DFT results

Calculations on V7Al [Cmmm, no. 65] with DFT-PBEsol yield an elastic Debye temperature of 374.7 K. Calculations on TaAs [I41md, no. 109] (shear strain of +1.5% between the [001] and [110] directions) with MACE-MPA-0 (machine-learned potential) (remark: without LO-TO splitting) yield a highest zone-center phonon of 258 cm-1. Measurements on unstrained TaAs (non-centrosymmetric body-centred tetragonal, I41md) find a highest zone-centre phonon of 260.9 cm⁻¹ (single crystal, 300 K, polarized Raman scattering). Calculations on Sc3AgAl2 [P4/mmm, no. 123] (at the lattice parameters of Sc3CuAl2) with DFT-r2SCAN (remark: without LO-TO splitting) yield a highest zone-center phonon of 316 cm-1. With DFT-PBEsol, we obtain for Ag3PS4 [Pmn21, no. 31] ((001) biaxial strain, ε_∥ = +1.5%, ε_⊥ = 0) an energy relative to the unstrained cell of 3.738 meV/atom and a mean in-plane stress, positive in tension of 1.877 GPa. With MACE-MPA-0 (machine-learned potential), we obtain for ordered Zn0.4Cd0.6Se0.4Te0.6 [Imm2, no. 44] (external pressure of 2 GPa) a volume of 29.9 Å³/atom. With PET-MAD-S 1.6 (machine-learned potential), we obtain for CuPd2In3 [P4/mmm, no. 123] a bulk modulus of 106 GPa. With rMS-RPBEl, we obtain for CaAgP [P63/mmc] a volume of 21.5 Å³/atom. In experiments on CaAgP (P-62m), the volume is 19.93 Å³/atom (diffraction). Calculations on Ruddlesden–Popper Sr3Ti2O7 with G0W0+BSE yield a binding energy of the lowest direct exciton of 0.488 eV, an energy of the lowest bright exciton of 3.571 eV and a refractive index at 589 nm with excitons of 2.242. Calculations on PbSnSSe [R3m] with B3PW91 yield a theoretical smallest direct gap of 0.699 eV. With BLYP, we obtain for Na3HgF6 [R3, no. 146] a lowest optical phonon at the zone centre (negative if imaginary) of 115.1 cm⁻¹. Calculations on Ag2HgBr2I2 [P1, no. 1] with LAK yield an electron effective mass of 0.28 m_e. Calculations on thortveitite-type Sc2Si2O7 ((100) biaxial strain, ε_∥ = +3%, ε_⊥ = 0) with DFT-PBEsol (remark: without LO-TO splitting) yield a highest zone-center phonon of 1089 cm-1. With SOGGA, we obtain for TaAgPd [Ama2] a volume of 15.8 Å³/atom. Calculations on TaNiGa [F-43m] (+1% biaxial strain in the (001) plane) with DFT-r2SCAN yield an energy relative to the unstrained cell of 3.131 meV/atom and a mean in-plane stress, positive in tension of 3.213 GPa. With PBE0, we obtain for AlB2N3 [Cm, no. 8] (uniaxial strain ∥ [100]: -1%) a theoretical smallest direct gap of 5.376 eV. With DFT (LDA), we obtain for NiRh2 [Immm, no. 71] (at the lattice parameters of IrRh2) a density of states within about 0.2 eV of the Fermi level of 2.055 states/eV per atom, a mean Fermi velocity of 2.347 10⁵ m/s and a largest spin moment on one atom of 0.000 μB. With TASK, we obtain for SnGe3Si8 [P3m1, no. 156] an electron effective mass of 0.29 m_e. Calculations on RhCo2Al4 [R-3m, no. 166] with vdW-DF2 yield a formation energy of -0.62 eV/atom. With TPSSh, we obtain for AlGa2PAs2 [I-4m2, no. 119] (uniaxial strain ∥ [100]: +1%) a theoretical smallest direct gap of 1.992 eV. With DFT-HSE06, we obtain for RbCu2AgTeSe [Cm, no. 8] a volume of 32.7 Å³/atom. Calculations on Al6BP7 [R3m, no. 160] with DFT-r2SCAN yield a lattice constant a of 3.790 Å, a lattice constant c of 65.39 Å, a density of 2.386 g/cm³ and a mean distance to the nearest neighbour of 2.284 Å. With AM05, we obtain for ZnSnBi2 [R3m] a theoretical band gap of 0.00 eV. Calculations on ordered CuSn0.5Si0.5O3 [Pmm2, no. 25] with rVV10 (remark: not the ground state) yield an elastic Debye temperature of 354.1 K. Calculations on Ag7Cu [Fm-3m, no. 225] with rev-vdW-DF2 yield a volume of 16.6 Å³/atom. Calculations on ordered Hf0.5Zr0.5O2 [P-4m2, no. 115] (shear strain of +4.5% between the [001] and [110] directions) with DFT-PBEsol yield an energy relative to the unstrained cell of 2.126 meV/atom and a shear stress of 1.410 GPa. With rev-vdW-DF2, we obtain for SiSbH [P3m1, no. 156] (remark: without LO-TO splitting) a highest zone-center phonon of 2073 cm-1. Calculations on TiIr2In [P4/mmm] with HISS+SOC yield a density of states within about 0.2 eV of the Fermi level of 0.308 states/eV per atom and a mean Fermi velocity of 6.058 10⁵ m/s. With r2SCAN0+SOC, we obtain for ordered Rb0.5K0.5Br [R-3m, no. 166] a theoretical smallest direct gap of 6.370 eV. Calculations on SrCu2O2 [I41/amd, no. 141] with PET-OMAD-S (machine-learned potential) yield an elastic constant C44 of 19.45 GPa, a highest zone-centre vibration of the computed cell of 607.9 cm⁻¹, a Poisson's ratio (Hill average) of 0.361, a longitudinal speed of sound in a polycrystal of 4.353 km/s, a transverse speed of sound in a polycrystal of 2.029 km/s and an elastic Debye temperature of 280.6 K. With AM05, we obtain for MgLaScZrO [Pmmm, no. 47] (remark: doubtful: it includes the strain energy of another functional's geometry) an energy of mixing from MgSc2ZrO and MgLa2ZrO in the P4/mmm structure of 68.61 meV/atom. With AM05+SOC, we obtain for PdNi2Ga [P4/mmm, no. 123] (at the lattice parameters of PdNi2Al) a magnetic moment of 0.18 μB/atom. Calculations on Ba2NiCu [R3m, no. 160] with DFT-r2SCAN yield a density of states within about 0.2 eV of the Fermi level of 0.976 states/eV per atom, a mean Fermi velocity of 2.858 10⁵ m/s, a Drude plasma energy (mean over directions) of 3.220 eV, a Drude plasma energy (in the basal plane) of 3.274 eV, a Drude plasma energy (along c) of 3.109 eV and a resistivity times mean free path, ρλ (mean over directions) of 16.99 10⁻¹⁶ Ω m².